Simulation summary

With r²SCAN+D3(BJ), we obtain for Mo3S4Se2 (Cm, no. 8) (ε_biax = +3% in the (001) plane) a computed minimum direct energy gap of 1.340 eV.

With TASK, we obtain for Pb5MgSeTe5 (P3m1, no. 156) a computed minimum direct energy gap of 1.663 eV.

With vdW-DF2, we obtain for BaSe6 (C2/c, no. 15) (remark: doubtful: the gap is so narrow that the bands may be crossed or inverted) a computed minimum direct energy gap of 0.302 eV.

With GLLB-SC, we obtain for MgSe2 (Pnnm) a computed minimum direct energy gap of 2.392 eV.

Calculations on C18Br2F10N2S2 (P2_1/c, no. 14) (under 2 GPa pressure) with HSE12 yield a computed minimum direct energy gap of 3.232 eV.

With optB88-vdW, we obtain for C22H12N2O2S (P-1, no. 2) (under 2 GPa pressure) a computed minimum direct energy gap of 0.748 eV.

With hybrid DFT (HSE06), we obtain for BaGeAs2O8 (C2/m, no. 12) (under biaxial strain of +1.6% in the (001) plane, other dimensions fixed) a computed minimum direct energy gap of 4.922 eV and a median energy of optical transitions of 12.04 eV.

Calculations on naphthalene (P2_1/c, no. 14) (under 1 GPa pressure) with B3PW91 yield a computed minimum direct energy gap of 4.312 eV. Experimentally, C10H8 (P21/c) at ambient pressure has a band gap of 5.5 eV (upper end of the quoted range of measured gaps).

Calculations on RbAu3S2 (C2/m, no. 12) with TPSSh yield a computed minimum direct energy gap of 2.262 eV.

With r²SCANh, we obtain for β-magnesium molybdate (under uniaxial strain of +3% in the [100] direction) a computed minimum direct energy gap of 5.063 eV. Experimentally, unstrained MgMoO4 (C2/m) has a band gap of 4.97 eV (single crystal, optical absorption edge).

With PBEsol+D3(BJ)+SOC, we obtain for GeC (R-3m) a computed minimum direct energy gap of 1.641 eV.

Calculations on FeC6Si2N6 (P-3m1, no. 164) with rev-vdW-DF2 yield a computed minimum direct energy gap of 3.177 eV.

With SCAN0, we obtain for Cd3Hg2SSe4 (R3m, no. 160) a computed minimum direct energy gap of 1.228 eV.

With DFT (r2SCAN), we obtain for Y2ZnSnO6 (C2/m, no. 12) (lattice fixed to that of Y2ZnPtO6) a computed minimum direct energy gap of 3.501 eV.

With OFR2, we obtain for CdInPS (R3m, no. 160) a computed minimum direct energy gap of 0.840 eV.

With LAK, we obtain for CdPb3S3Se (R3m) a computed minimum direct energy gap of 1.347 eV.